Calculated properties

Calculations on Cd2Zn2STe3 (space group Pm) with DFT (r2SCAN) (remark: doubtful: two programs disagree under PBEsol) yield an average volume per atom of 29.3 Å³/atom.

With hybrid DFT (HSE06), we obtain for SiO2 (space group I4/m) an average volume per atom of 9.4 Å³/atom. Measurements on SiO2 (P3221) find a volume of 12.55 Å³/atom (diffraction).

With DFT-PBEsol, we obtain for CaSb2 (space group P2_1/m) an average volume per atom of 27.1 Å³/atom.

Calculations on La2PtPdP2 (space group P-6m2) (-2% biaxial strain in the (0001) plane) with hybrid DFT (HSE06) yield an average volume per atom of 20.5 Å³/atom.

Calculations on Ba2InBiO6 (space group Fm-3m) with DFT-PBEsol yield an average volume per atom of 15.1 Å³/atom.

With MACE-MPA-0 (machine-learned potential), we obtain for TaMo4 (space group R-3m) an average volume per atom of 16.1 Å³/atom.

Calculations on ScSF (space group P4/nmm) with GAM yield an average volume per atom of 14.2 Å³/atom.

Calculations on Ag2HgSnS2TeSe (space group P1) with MACE-MPA-0 (machine-learned potential) yield an average volume per atom of 28.6 Å³/atom.

Calculations on Zr2As (space group I4/mmm) with PET-OMat-S (machine-learned potential) yield an average volume per atom of 19.9 Å³/atom.

Calculations on MgGeO3 (space group P2_1/m) with SevenNet-0+D3(BJ) (machine-learned potential) yield an average volume per atom of 12.1 Å³/atom. Experimentally, MgGeO3 (C2/c) has a volume of 10.88 Å³/atom (293 K, diffraction).

Calculations on V2Al (space group Cmcm) (at a pressure of 3 GPa) with DFT (r2SCAN) yield an average volume per atom of 13.6 Å³/atom.

With DFT-PBEsol, we obtain for Al5PBi2Sb2 (space group R3m) an average volume per atom of 28.3 Å³/atom.

Calculations on Ta4Al2CN (space group P-3m1) with DFT (LDA) yield an average volume per atom of 13.7 Å³/atom.

Calculations on ZnPbF6 (space group R-3) with r²SCAN+SOC yield an average volume per atom of 13.8 Å³/atom. When it is measured, the volume is 13.86 Å³/atom (diffraction).

Calculations on Cu2HgSnS4 (space group I-42m) (+1% [110] uniaxial strain) with DFT-PBEsol yield an average volume per atom of 20.9 Å³/atom.

With r²SCAN+rVV10+SOC, we obtain for B-Ta2O5 (space group C2/c) an average volume per atom of 11.8 Å³/atom. When Ta2O5 (Pmmm) is measured, the volume is 12.73 Å³/atom (diffraction).

With BEEF-vdW, we obtain for Ta4NiCo (space group I422) (+1% uniaxial strain along [001]) an average volume per atom of 15.8 Å³/atom.

With DFT (r2SCAN), we obtain for Mg3ZnS3Te (space group Pm) an average volume per atom of 24.2 Å³/atom.

Calculations on Ca3Se2Te (space group P-3m1) with SCAN yield an average volume per atom of 28.2 Å³/atom.

Calculations on NbCuNi6 (space group Cmmm) with DFT (r2SCAN) yield an average volume per atom of 11.4 Å³/atom.

With DFT-PBEsol, we obtain for HfZr2SiC4 (space group P3m1) (-1.5% biaxial strain in the (11-20) plane) an average volume per atom of 14.3 Å³/atom.

Calculations on LaCu3 (space group R-3m) with PET-OMat-S (machine-learned potential) yield an average volume per atom of 18.8 Å³/atom.

With TM, we obtain for Rb2TlInO4 (space group P2/m) ((010) in-plane biaxial strain of +1%) an average volume per atom of 16.4 Å³/atom.

Calculations on CdGaSbTe (space group R3m) with DFT-PBEsol yield an average volume per atom of 31.3 Å³/atom.

With PET-OMat-S (machine-learned potential), we obtain for ordered Si0.5Sn0.5 (space group Pnnm) an average volume per atom of 27.8 Å³/atom.

With DFT (r2SCAN), we obtain for LuScAu2O6 (space group P2/m) ((100) in-plane biaxial strain of +1.5%) an average volume per atom of 13.7 Å³/atom.

Calculations on CaCuTeF (space group P4/nmm) with hybrid DFT (HSE06) yield an average volume per atom of 19.1 Å³/atom.

Calculations on MgZrIrCo (space group F-43m) with DFT (r2SCAN) yield an average volume per atom of 15.5 Å³/atom.

With PET-OMat-S (machine-learned potential), we obtain for CaCdZn5Se7 (space group R3m) an average volume per atom of 26.0 Å³/atom.

With DFT (r2SCAN), we obtain for SrCu (space group R-3m) (-3% [0001] uniaxial strain) an average volume per atom of 30.5 Å³/atom.

With DFT (r2SCAN), we obtain for Cs2SrF4 (space group I4/mmm) (+0.5% biaxial strain in the (001) plane) an average volume per atom of 24.1 Å³/atom.

Calculations on Ba2SnO4 (space group Fddd) with AM05 yield an average volume per atom of 20.4 Å³/atom. Experimentally, Ba2SnO4 (I4/mmm) has a volume of 16.17 Å³/atom (diffraction).